Calculated properties

Cr1 F6 Ge1 Mn1 (Cc) / r2SCAN+U / largest spin moment within a sphere 4.14 μB / mean spin splitting in the top 1 eV of filled states 0.012 eV / mean spin splitting in the bottom 1 eV of empty states 0.068 eV / best other order less best altermagnet -0.1 meV per magnetic atom
nickel tungstate (NiWO4) (P21/c) / r2SCAN+U / largest spin moment within a sphere 1.69 μB / best other order less best altermagnet -11 meV per magnetic atom; vs measured: NiWO4 (P2/c): ordered moment = 2.25 μB (for Ni, by neutron diffraction, on a single crystal)